WB2 in R-3m by DFT-LDA → DOS near E$_{F}$ (about ±0.4 eV) 0.278 states/eV per atom
TiAl3-type Pd$_{3}$In by SG4 → DOS near E$_{F}$ (about ±0.4 eV) 0.603 states/eV per atom
Cs2LiCoC6N6 in Fm-3m, neutral C vacancy, 32-atom cell, from the pure elements by MACE-MPA-0 (machine-learned potential) → formation energy 2.82 eV
Au$_{6}$Ag$_{5}$Sn, (010)-cut slab, thickness ≈ 9 Å, indexed as {11-20} in the underlying hexagonal cell by HSE06 hybrid DFT → workfunction 4.32 eV
YInAl$_{6}$N$_{8}$ in Pm, monoclinic, substitutional Pb on the Al site (site 2 of 6), 1 in every 12 substituted by HSE06 hybrid DFT → calculated largest gap near E$_{F}$ 1.778 eV, calculated HOMO-LUMO gap 0.000 eV
AgCuCdSiTe$_{4}$ in I$\bar{4}$, tetragonal by r2SCAN meta-GGA → lattice constant a 6.262 Å, lattice constant c 12.11 Å
Mg$_{4}$Zn$_{4}$S$_{7}$Se in Pm, monoclinic, neutral vacant S site (site 6 of 7), relative to the pure elements, supercell of 32 atoms by r2SCAN meta-GGA → formation energy 4.42 eV
Rh$_{2}$CoSn in I4/mmm, tetragonal by DFT (PBEsol) → lattice constant a 3.995 Å, lattice constant c 7.137 Å, density ρ 11.18 g/cm^3, avg. NN distance r$_{NN}$ 2.679 Å, minimum atomic pair distance r$_{min}$ 2.679 Å [measured: a = 4.14, c = 6.9 Å]